First-principles data

## SnGeSiN4 [Pm]
PET-OMAD-S (machine-learned potential) results
formation energy: -0.4 eV per atom

## MnP-type chromium phosphide [Pnma], (001) plane strained biaxially by -0.75%
DFT-PBEsol results
density of states within about 0.2 eV of the Fermi level: 0.824 states/eV per atom
energy relative to the unstrained cell: 1.836 meV/atom
mean in-plane stress, positive in tension: -3.157 GPa

## In3Ga2Al2P7 [R3m], +2.4% biaxial strain in the (10-10) plane
DFT-PBE results
mean electron effective mass: 0.11 electron masses

## zirconium silicate (ZrSiO$_{4}$) [P$\bar{4}$m2]
DFT-PBE results
calculated smallest direct gap: 2.299 eV

## ScCuOS [Pmm2]
MACE-MPA-0 (machine-learned potential) results
lowest optical phonon at the zone centre (negative if imaginary): 103.0 cm⁻¹

## Ba2BiSbO6 [R-3]
DFT-PBE results
formation energy: -2.0 eV per atom

## W$_{2}$MoO$_{9}$ [Cmmm], (010) plane strained biaxially by -3%
HSE06@PBE results
calculated band gap: 1.9 eV

## monoclinic Nb6C5 [C2/m], +1.2% uniaxial strain along [100]
PET-OMat-S (machine-learned potential) results
volume: 13 Å³ per atom
lab value: unstrained Nb6C5 (C2/m): volume = 12.00 Å³/atom (diffraction)